We ran rigid-ion Morse (force field) on BaCu2O2 in I41/amd (-1.5% biaxial strain in the (100) plane) and found that its volume is 15.7 Å3/atom. Experimentally, unstrained BaCu2O2 (I41/amd) has a volume of 16.48 Å³/atom (diffraction).
We ran DFT-PBE on trigonal ordered In0.5Ga0.5Sb in P3m1, trigonal (ε_[1-100] = +3%, uniaxial) (remark: without LO-TO splitting) and found that its ω_max(Γ) is 191 1/cm.
When B20 FeSi is calculated with DFT (LDA), the volume is 10.5 Å3/atom.
We ran DFT-PBEsol on hexagonal Cu3O2Se in P-6m2, hexagonal (under 2.5 GPa pressure) and found that its lattice parameter a is 3.448 Å, its c-axis lattice parameter is 15.30 Å, its ρ_calc is 6.358 g cm⁻³, its mean nearest-neighbour distance is 1.928 Å, its min. Se–1NN distance is 1.835 Å and its d_max from Se to its first coordination shell is 1.835 Å.